Simulation summary

PBE+D4 gives MgH₄ZnO₄ (space group P2/m) (-2.4% (100) biaxial strain) a volume of 8.0 Å³/atom.
DFT (LDA) predicts that CuPt-ordered InGaSb₂ (-2% (0001) biaxial strain) (remark: without LO-TO splitting) has a highest zone-center phonon frequency of 217 cm-1.
DFT (LDA) gives indium aluminum phosphide (In₆AlP₇) (space group I4̄m2) (+3% (001) biaxial strain) a lattice constant a of 4.210 Å, a lattice constant c of 38.95 Å, a density of 4.488 g/cm³, a mean distance to the nearest neighbour of 2.514 Å, a shortest distance from Al to its first shell of neighbours of 2.416 Å and a longest distance from Al to its first shell of neighbours of 2.416 Å.
DFT-PBE gives vacancy-ordered double perovskite Cs₂SnCl₆ a lowest optical phonon at the zone centre (negative if imaginary) of 40.35 cm⁻¹.
DFT-PBE predicts that SnSiO₄ (space group Cmmm) (at 6 gigapascals) has a mean electron effective mass of 0.27 m_e.
DFT-r2SCAN gives Nb₄C₃N (space group Pm3̄m) (at the lattice parameters of Zr₄C₃N) a computed band gap of 0.00 eV.
Experimentally, unstrained InGaP2 (phase not stated) has a band gap of 1.8 eV. DFT (LDA) gives indium gallium phosphide (InGaP₂) (space group P3m1) ((0001) plane strained biaxially by -4.5%, remaining dimensions unchanged) a computed band gap of 0.74 eV.
PET-OMAD-S (machine-learned potential) predicts that indium gallium aluminum nitride (InGa₃Al₂N₆) (space group P3m1) has a bulk modulus of 173 GPa.
DFT-PBE gives Hf2ZrC3 (space group Cmcm) (-2.4% biaxial strain in the (001) plane) a lattice constant a of 4.560 Å, a lattice constant b of 13.68 Å, a lattice constant c of 4.720 Å, a density of 10.92 g/cm³, a mean distance to the nearest neighbour of 2.275 Å and a shortest distance from C to its first shell of neighbours of 2.272 Å.
DFT-r2SCAN predicts that Cd5ZnSSe5 (space group Cm) (+2.4% uniaxial strain along [010]) has a volume of 27.4 Å³/atom.
DFT-PBE gives palladium nickel germanide (PdNiGe₂) (space group P2₁/c) ((001) plane strained biaxially by +3%, remaining dimensions unchanged) a density of states within about 0.4 eV of the Fermi level of 0.377 states/eV per atom, an energy relative to the unstrained cell of 21.52 meV/atom and a mean in-plane stress, positive in tension of 7.186 GPa.
PET-OMat-S (machine-learned potential) predicts that Sn₂Zr₂CGe₃ (space group R3m) has a volume of 25.2 Å³/atom.
DFT (LDA) gives Ge6O (space group P-31m) a volume of 16.7 Å³/atom.
revPBE predicts that magnesium tin titanium oxide (Mg₂SnTiO₆) (space group Pmm2) has a formation energy of -2.10 eV/atom.
vdW-DF-cx predicts that cadmium tin oxide (CdSnO₂) (space group P4mm) has a computed smallest direct gap of 1.069 eV.
BLYP gives zirconium ruthenium carbide (ZrRuC) (space group P6̄2m) (remark: without LO-TO splitting) a highest zone-center phonon frequency of 366 cm-1.
DFT-r2SCAN predicts that Ni₈Ge₅Si₃ (space group Pm) (remark: doubtful: it includes the strain energy of another functional's geometry) has a formation energy of -0.32 eV/atom.
vdW-DF-cx predicts that zinc tin oxide (ZnSnO₂) (space group P4mm) has a mean electron effective mass of 0.51 m_e.
vdW-DF-cx gives orthorhombic MgGeN₂ (space group Pna2₁) a hole mass (harmonic mean over directions) of 0.530 m_e.
DFT (LDA) gives Cu₆FeGeS₈ (space group F4̄3m) (at 5 gigapascals) a density of states within about 0.4 eV of the Fermi level of 0.532 states/eV per atom and a spin polarisation near the Fermi level of 2.21 %.
In experiments on GaAs (F-43m), the volume is 22.59 Å³/atom (diffraction). PET-MAD-S 1.6 (machine-learned potential) predicts that WZ GaAs has a volume of 22.8 Å³/atom.
DFT-PBE predicts that Co3Te4 (space group Fd-3m) (+3% biaxial strain in the (001) plane, other dimensions held) has a net magnetic moment of 0.10 μB/atom.
DFT (LDA) predicts that copper sulfide (CuS) (space group P4₂/mmc) (at 20 gigapascals) has a mean Fermi velocity of 6.969 10⁵ m/s.
vdW-DF-cx predicts that SnGe6Pb (space group P3m1) (+2.25% biaxial strain in the (0001) plane) has a density of states within about 0.2 eV of the Fermi level of 0.079 states/eV per atom.